When CoTi3 (No. 123) is calculated with vdW-DF-C09, the density of states within about 0.2 eV of the Fermi level is 1.237 states/eV per atom and the mean Fermi velocity is 2.236 10⁵ m/s.

We ran PBEsol on fluorite-type vanadium dihydride (-1.5% biaxial strain in the (001) plane, other dimensions held) and found that its density of states within about 0.2 eV of the Fermi level is 0.434 states/eV per atom, its mean Fermi velocity is 3.669 10⁵ m/s, its Drude plasma energy (mean over directions) is 5.297 eV, its Drude plasma energy (in the basal plane) is 5.241 eV, its Drude plasma energy (along c) is 5.409 eV and its resistivity times mean free path, ρλ (mean over directions) is 6.928 10⁻¹⁶ Ω m².

When CsAu3Se2 (P-3m1) is calculated with HSE06@PBE, the calculated smallest direct gap is 2.837 eV.

When LuAuGe (No. 186) is calculated with r2SCAN, the formation energy is -0.8 eV per atom.

When ordered In0.5Al0.5N (No. 160) is calculated with PBEsol, the lowest optical phonon at the zone centre (negative if imaginary) is 138.6 cm⁻¹, the mean lattice thermal conductivity at 300 K is 81.09 W/(m K), the lattice thermal conductivity across the c axis at 300 K is 90.41 W/(m K), the lattice thermal conductivity along the c axis at 300 K is 62.46 W/(m K) and the mean lattice thermal conductivity at 300 K with a single isotope of each element is 81.96 W/(m K).

We ran PBEsol on AgMo3 (P4/mmm) and found that its formation energy is 0.4 eV per atom.

When BeSO4 (I-4) is measured, the formation enthalpy is -288.05 kcal/mol, or -2.0818 eV/atom (α, 298 K). When BeSO4 (I-4) is calculated with PBE (remark: doubtful: it includes the strain energy of another functional's geometry), the formation energy is -1.8 eV per atom.

We ran PBEsol on WIr2Al (No. 123) and found that its resistivity times mean free path, ρλ (mean over directions) is 13.58 10⁻¹⁶ Ω m², its resistivity times mean free path, ρλ (in the basal plane) is 13.40 10⁻¹⁶ Ω m², its resistivity times mean free path, ρλ (along c) is 13.96 10⁻¹⁶ Ω m², its Poisson's ratio (Hill average) is 0.254, its longitudinal speed of sound in a polycrystal is 5.489 km/s and its transverse speed of sound in a polycrystal is 3.153 km/s.

When HfFeSi (No. 62) is calculated with PBEsol, the density of states within about 0.4 eV of the Fermi level is 0.536 states/eV per atom, the shear modulus (Hill average) is 104.3 GPa, the Young's modulus (Hill average) is 266.2 GPa, the Poisson's ratio (Hill average) is 0.276, the longitudinal speed of sound in a polycrystal is 5.724 km/s and the transverse speed of sound in a polycrystal is 3.183 km/s.

Measurements on BN (hexagonal (layered), P63/mmc) find a smallest direct gap of 6.42 eV (film, 300 K, photocurrent excitation spectroscopy). When wurtzite boron nitride (+4.5% shear strain between [1-100] and [0001]) is calculated with PBEsol, the calculated smallest direct gap is 8.153 eV.

Experiment gives ZnF2 (P42/mnm) a band gap of 7.0 eV. We ran HSE06@PBE on rutile ZnF2 (P42/mnm) and found that its calculated band gap is 6.1 eV.

When layered LiCoO2 (R-3m) (+0.75% biaxial strain in the (0001) plane) is calculated with RPBE, the lowest optical phonon at the zone centre (negative if imaginary) is 199.3 cm⁻¹.

We ran vdW-DF-C09 on WC-type molybdenum monophosphide and found that its density of states within about 0.2 eV of the Fermi level is 0.385 states/eV per atom and its mean Fermi velocity is 6.272 10⁵ m/s.

When Ti2CN (R3m) (on the lattice of Hf2CN) is calculated with PBE, the density of states within about 0.2 eV of the Fermi level is 0.551 states/eV per atom and the mean Fermi velocity is 3.156 10⁵ m/s.

We ran PBE on ordered Sc0.5Al0.5N (No. 115) and found that its hole mass (harmonic mean over directions) is 1.959 m_e.

When unstrained CdTe (F-43m) is measured, the hole mass is 0.72 mₑ (of the heavy hole). We ran r2SCAN on sphalerite-type cadmium(II) telluride (+2.4% biaxial strain in the (001) plane) and found that its hole mass (harmonic mean over directions) is 0.199 m_e, its energy relative to the unstrained cell is 4.766 meV/atom and its mean in-plane stress, positive in tension is 0.903 GPa.

When Nb7Au (No. 229) is calculated with PBEsol, the density of states within about 0.4 eV of the Fermi level is 0.897 states/eV per atom, the shear modulus (Hill average) is 73.36 GPa, the Young's modulus (Hill average) is 195.5 GPa, the elastic constant C11 is 290.6 GPa, the elastic constant C12 is 147.0 GPa and the elastic constant C44 is 74.39 GPa.

We ran r2SCAN on ordered Si0.5Ge0.5 (No. 164) (+1% biaxial strain in the (0001) plane) and found that its volume is 22 Å³ per atom.

In the lab, CaS (Fm-3m) shows a volume of 23.03 Å³/atom (diffraction). We ran PBE+D3(BJ) on rock-salt CaS (Fm-3m) and found that its volume is 22 Å³ per atom.

When Sc2C (R-3m) is calculated with PBEsol, the volume is 17 Å³ per atom.

When NaSbF6 (Fm-3m) at ambient pressure is measured, the volume is 17.13 Å³/atom (diffraction). When sodium antimony hexafluoride (No. 225) (at 1.5 GPa) is calculated with LDA, the volume is 17 Å³ per atom.

When face-centered cubic iridium (+3% biaxial strain in the (001) plane, other dimensions held) is calculated with GFN1-xTB (tight binding), the energy relative to the unstrained cell is 39.23 meV/atom and the mean in-plane stress, positive in tension is 12.36 GPa.

When NiCu2Pt (No. 216) is calculated with PBEsol, the net magnetic moment is 0.1 μB per atom.

In the lab, AlN (P63mc) shows a shear modulus of 137 GPa (ceramic, 298 K) and a Young's modulus of 308 GPa (ceramic, 298 K, dense). We ran PBEsol on rock-salt aluminium nitride and found that its shear modulus (Hill average) is 227.0 GPa, its Young's modulus (Hill average) is 528.5 GPa, its elastic constant C11 is 452.6 GPa, its elastic constant C12 is 167.2 GPa, its elastic constant C44 is 309.8 GPa and its highest zone-centre vibration of the computed cell is 710.2 cm⁻¹.

In experiments on unstrained GaP (F-43m), the bulk modulus is 88 GPa (293 K). When zinc-blende gallium monophosphide (No. 216) (+1.5% biaxial strain in the (001) plane) is calculated with PBEsol, the bulk modulus is 79 GPa.

We ran LDA on galena (lead monosulfide) (+3.6% biaxial strain in the (001) plane, other dimensions held) and found that its energy relative to the unstrained cell is 30.11 meV/atom and its mean in-plane stress, positive in tension is 5.046 GPa.

Experiment gives MgCu2 (Fd-3m) a = 7.037 Å (293 K, X-ray diffraction) and a density of 5.76 g/cm³ (single crystal, 298 K). When cubic Laves phase MgCu2 is calculated with PBEsol, the lattice constant a is 6.936 Å, the density is 6.027 g/cm³ and the mean distance to the nearest neighbour is 2.593 Å.

When ordered In0.5Al0.5P (No. 115) (+1.6% uniaxial strain along [110]) is calculated with PBEsol, the lattice constant a is 4.029 Å, the lattice constant c is 5.633 Å, the density is 3.700 g/cm³, the mean distance to the nearest neighbour is 2.424 Å, the shortest distance from P to its first shell of neighbours is 2.389 Å and the longest distance from P to its first shell of neighbours is 2.532 Å.

In experiments on unstrained AuIn2 (Fm-3m), the band gap is 0 eV (a metal, no gap). When AuIn2 (No. 225) (-3% biaxial strain in the (001) plane, other dimensions held) is calculated with LDA+SOC, the calculated band gap is 0.0 eV.

When MgZn2O3 (No. 119) (-1% biaxial strain in the (100) plane) is calculated with PET-MAD-S 1.6 (machine-learned potential), the energy relative to the unstrained cell is 1.719 meV/atom and the mean in-plane stress, positive in tension is -2.280 GPa.

We ran PBEsol on ScCdGe (No. 186) and found that its volume is 19 Å³ per atom.

Experiment gives CdSe (hexagonal, P63mc) a formation enthalpy of -136 kJ/mol. We ran PBEsol on CdSe (P63/mmc) and found that its formation energy is -0.4 eV per atom.